1. AgRu3 (P4/mmm): PET-OMAD-S (machine-learned potential) mean atomic volume 14.2 Å³/atom
2. elemental silver, -1.5% equibiaxial strain in (001): CHGNet 0.3.0 (machine-learned potential) mean atomic volume 17.8 Å³/atom; vs experiment: unstrained Ag (Fm-3m): volume = 16.87 Å³/atom (diffraction)
3. rock-salt calcium telluride (Fm-3m): PET-OMAD-S (machine-learned potential) mean atomic volume 31.1 Å³/atom; vs experiment: volume = 31.93 Å³/atom (diffraction)
4. MgCdSe2 (P-4m2): LDA mean atomic volume 26.7 Å³/atom
5. zinc-blende boron phosphide: PBE+D3(BJ) mean atomic volume 11.7 Å³/atom; vs experiment: volume = 11.77 Å³/atom (diffraction)
6. CrB-type nickel monoboride, -1.6% equibiaxial strain in (100): GGA-PBEsol mean atomic volume 7.7 Å³/atom; vs experiment: unstrained NiB (Cmcm): volume = 8.02 Å³/atom (diffraction)
7. delafossite CuInO2 (R-3m): LAK mean atomic volume 14.2 Å³/atom; vs experiment: volume = 13.60 Å³/atom (diffraction)
8. zinc-blende ZnO: GGA-PBEsol mean atomic volume 11.8 Å³/atom; vs experiment: ZnO (P63mc): volume = 11.90 Å³/atom (298 K, diffraction)
9. germania (Cc): r²SCAN mean atomic volume 16.2 Å³/atom; vs experiment: GeO2 (P42/mnm): volume = 9.22 Å³/atom (diffraction)
10. NaCl-type zinc sulphide: PW91 mean atomic volume 16.8 Å³/atom; vs experiment: ZnS (10-layer polytype, P63mc): volume = 19.76 Å³/atom (diffraction)
11. rock-salt BaS (Fm-3m), at 4 GPa: GGA-PBEsol mean atomic volume 29.6 Å³/atom; vs experiment: BaS (Fm-3m) at ambient pressure: volume = 32.58 Å³/atom (diffraction)
12. ordered Ga0.5Al0.5P (P-4m2), +1.2% equibiaxial strain in (110): LDA mean atomic volume 20.1 Å³/atom
13. B1 calcium selenide, under 2 GPa: PBE+D3(BJ) mean atomic volume 24.4 Å³/atom
14. cubic rubidium sulphide, uniaxial strain ∥ [001]: +0.75%: PW91 mean atomic volume 39.7 Å³/atom; vs experiment: unstrained Rb2S (Fm-3m): volume = 37.31 Å³/atom (diffraction)
15. cooperite (platinum monosulfide), uniaxial strain ∥ [001]: +1.5%: r²SCAN mean atomic volume 18.7 Å³/atom; vs experiment: unstrained PtS (P42/mmc): volume = 18.36 Å³/atom (diffraction)
16. ordered In0.5Ga0.5P (P3m1), uniaxial strain ∥ [0001]: +1.2%: LAK mean atomic volume 24.0 Å³/atom